First-principles data

CrMn₂Na₂O₆ (No. 5) | HSE06 | sizes of the largest moments within atomic spheres (Mn) 3.33 μB | sizes of the largest moments within atomic spheres (Cr) 2.44 μB
RaSr3F8 (Pm-3m) | r2SCAN | distance to the next valence band 0.23 eV
Ge₂LaPdRh (No. 129) | r2SCAN | colour CIELAB (L*) 71 | colour CIELAB (a*) 9 | colour CIELAB (b*) 5 | colour CIELAB (C*) 10
Cs3Mn2I8 (R-3m) | r2SCAN+U+rVV10 | states at the Fermi level per eV per atom of its element (Mn 3d) 0.30 | states at the Fermi level per eV per atom of its element (I 5p) 0.78
GdGe₂Pt (No. 71) | r2SCAN | mean Bader charge (Gd) 1.62 e | mean Bader charge (Pt) -1.32 e | mean Bader charge (Ge) -0.15 e
AgAl₃La₁₂ (No. 123) | r2SCAN | states at the Fermi level 1.27 per eV per atom
Ba6Bi2SbAs (P21/c) | r2SCAN+rVV10 | formation energy -1.20 eV/atom
NiPtSn₂Zn₃ (No. 194) | r2SCAN | electrons per atom (filled shells, Ni 3d) 9.1 | band centre from the Fermi level (filled shells, Ni 3d) -1.97 eV | electrons per atom (filled shells, Pt 5d) 9.1 | band centre from the Fermi level (filled shells, Pt 5d) -3.96 eV | electrons per atom (filled shells, Zn 3d) 10 | band centre from the Fermi level (filled shells, Zn 3d) -7.71 eV
Hf3Pd (Cmcm) | r2SCAN | electrons per atom (filled shells, Hf 5d) 3.0 | band centre from the Fermi level (filled shells, Hf 5d) -1.74 eV | electrons per atom (filled shells, Pd 4d) 9.1 | band centre from the Fermi level (filled shells, Pd 4d) -4.28 eV
AgZr₇ (No. 225) | r2SCAN | mean Bader basin volume (Zr) 21.9 Å³ | mean Bader basin volume (Ag) 25.5 Å³
FrZnF3 (Pm-3m) | r2SCAN shifted to the HSE06 gap+SOC | refractive index at long wavelengths 1.66 | electronic permittivity 2.76 | refractive index at 589 nm 1.68 | Abbe number 63 | onset of direct absorption at 1 per μm 5.06 eV | calculated onset above band gap 0.20 eV
NTiV (No. 14) | r2SCAN | interband ε2 (0.5 eV) 62 | interband ε2 (0.75 eV) 50 | interband ε2 (1 eV) 41 | interband ε2 (1.25 eV) 33 | interband ε2 (1.5 eV) 28 | interband ε2 (2 eV) 24
Ag₅AlF₈ (No. 82) | r2SCAN+SOC | valence spin splitting 0.00 meV | conduction spin splitting 0.00 meV
Ba₃LiO₉Re₂ (No. 164) | r2SCAN | net magnetic moment 0.00 μB/atom
AlMg₅Rh₆ (No. 71) | r2SCAN | absorption of a small sphere in water (400 to 700 nm) 24 μm²/μm³ | absorption of a small sphere in water (700 to 1350 nm) 6.6 μm²/μm³
NbRh (No. 51) | r2SCAN | elastic constant (C11) 368 GPa | elastic constant (C12) 168 GPa | elastic constant (C13) 173 GPa | elastic constant (C22) 375 GPa | elastic constant (C23) 153 GPa | elastic constant (C33) 383 GPa
CaInPuBr6 (P-31c) | r2SCAN+rVV10 | mean electron effective mass 50.00 m_e
CuNi₂Pt (No. 139) | r2SCAN | resistivity times mean free path along worst axis 10.5 ×10⁻¹⁶ Ω m² | spin polarisation of current 46 %
Rb3Np3SnSe8 (P2/m) | r2SCAN+rVV10 | states at Fermi level with spin-orbit coupling 0.28 per eV per atom
Ba₃In₂Sn₄Zn₂ (No. 164) | r2SCAN | interband ε2 (0.5 eV) 6.6 | interband ε2 (0.75 eV) 6.3 | interband ε2 (1 eV) 13 | interband ε2 (1.25 eV) 25 | interband ε2 (1.5 eV) 26 | interband ε2 (2 eV) 19
SrCoGe2O6 (C2/c) | r2SCAN+U (remark: One compound that might be among its lowest competing phases, Co29Ge13O56 (from the Materials Project, space group R3, with 98 atoms in its primitive cell), went uncalculated, so the energy above the hull may be too low) | energy above hull 0.0 meV/atom
CdAm6Si2S14 (P3) | r2SCAN | electrons per atom (filled shells, S 3p) 4.6 | band centre from the Fermi level (filled shells, S 3p) -2.66 eV
CuIn₅LaPt (No. 44) | r2SCAN | mean Bader charge (La) 1.57 e | mean Bader charge (Pt) -1.46 e | mean Bader charge (Cu) -0.55 e | mean Bader charge (In) 0.09 e
CFeMn₂Ta (No. 123) | r2SCAN | site moments (Ta) -0.17 μB | site moments (Mn) 1.09 μB | site moments (Fe) -1.73 μB | site moments (C) -0.05 μB